First-principles data

Within DFT-PBEsol, Br substituting for Te (site 3 of 4) in a sheet of Hf5Se6Te4 (1 in 8) is found to have a lattice parameter along the a axis of 3.761 Å, a lattice parameter b of 16.40 Å, a thickness d from the bottommost to the topmost atom of 3.961 Å, an average nearest-neighbor distance at the 3-coordinate dopant site of 2.788 Å and a relative change in area per atom of -0.281 %.
Within DFT-HSE06, a Ni atom occupying a Si lattice site (NiSi) in Lu$_2$Si$_2$O$_7$ (C2/m, #12) (substitution level 1/6) is found to have a lattice parameter along the a axis of 6.799 Å, a lattice parameter b of 8.899 Å, a length of lattice vector c of 4.771 Å, an average nearest-neighbor distance at the 4-coordinate dopant site of 1.761 Å and a volumetric strain based on volume per atom of 1.641 %.
A Sn atom occupying a Ti lattice site (SnTi) in TiAl$_2$ (I4$_1$/amd, #141) (substitution level 1/8) was studied in DFT-r2SCAN, where its lattice parameter along the a axis equals 3.977 Å, its length of lattice vector c equals 24.51 Å, its average nearest-neighbor distance at the 12-coordinate dopant site equals 2.892 Å and its volumetric strain based on volume per atom equals 2.825 %.
EuMn$_2$As$_2$ (P-3m1, #164) was studied in DFT-PBEsol, where its lattice parameter along the a axis equals 4.044 Å and its length of lattice vector c equals 6.906 Å. As measured, it has a = 4.285, c = 7.222 Å (trigonal CaAl2Si2-type, 300 K, hexagonal setting, powder XRD).
Within HSE06+D3, a F atom occupying an O lattice site (FO) in rhombohedral YOCl (substitution level 1/8) is found to have a lattice parameter along the a axis of 3.806 Å, a length of lattice vector c of 28.24 Å, an average nearest-neighbor distance at the 4-coordinate dopant site of 2.417 Å and a volumetric strain based on volume per atom of 1.111 %.
Within DFT-r2SCAN, Nb substituting for W (next to 8 W) in TaW3 (P4/mmm) (1 in 24) is found to have a lattice parameter along the a axis of 4.523 Å, a length of lattice vector c of 3.199 Å, an average nearest-neighbor distance at the 8-coordinate dopant site of 2.789 Å and a volumetric strain based on volume per atom of 0.348 %.
Within DFT-PBEsol, a Pt atom occupying an Au lattice site (PtAu) in YAuBi$_2$ (C2/m, #12) (substitution level 1/8) is found to have a lattice parameter along the a axis of 6.560 Å, a lattice parameter b of 6.558 Å, a length of lattice vector c of 9.954 Å, an average nearest-neighbor distance at the 12-coordinate dopant site of 3.111 Å and a volumetric strain based on volume per atom of -0.288 %.
CsAlTe3 (P21/c) was studied in DFT-HSE06, where its lattice parameter along the a axis equals 8.358 Å, its lattice parameter b equals 14.14 Å and its length of lattice vector c equals 7.387 Å.
Within DFT-r2SCAN, an In atom occupying a Ga lattice site (InGa) (site 3 of 3) in GaAlP$_2$ (C2, #5) (substitution level 1/9) is found to have a lattice parameter along the a axis of 5.494 Å, a lattice parameter b of 16.45 Å, a length of lattice vector c of 5.492 Å, an average nearest-neighbor distance at the 4-coordinate dopant site of 2.509 Å and a volumetric strain based on volume per atom of 1.337 %.
Zr$_2$Ir$_6$B (P4/mmm, #123) was studied in DFT-r2SCAN, where its lattice parameter along the a axis equals 4.081 Å and its length of lattice vector c equals 7.967 Å.
A Ti atom occupying a Mg lattice site (TiMg) in antifluorite Mg$_2$Ge (substitution level 1/32) was studied in DFT-r2SCAN, where its lattice parameter along the a axis equals 6.362 Å, its average nearest-neighbor distance at the 4-coordinate dopant site equals 2.718 Å and its volumetric strain based on volume per atom equals -0.176 %.
RhSn (P-3m1) was studied in DFT-r2SCAN, where its lattice parameter along the a axis equals 3.917 Å and its length of lattice vector c equals 5.734 Å.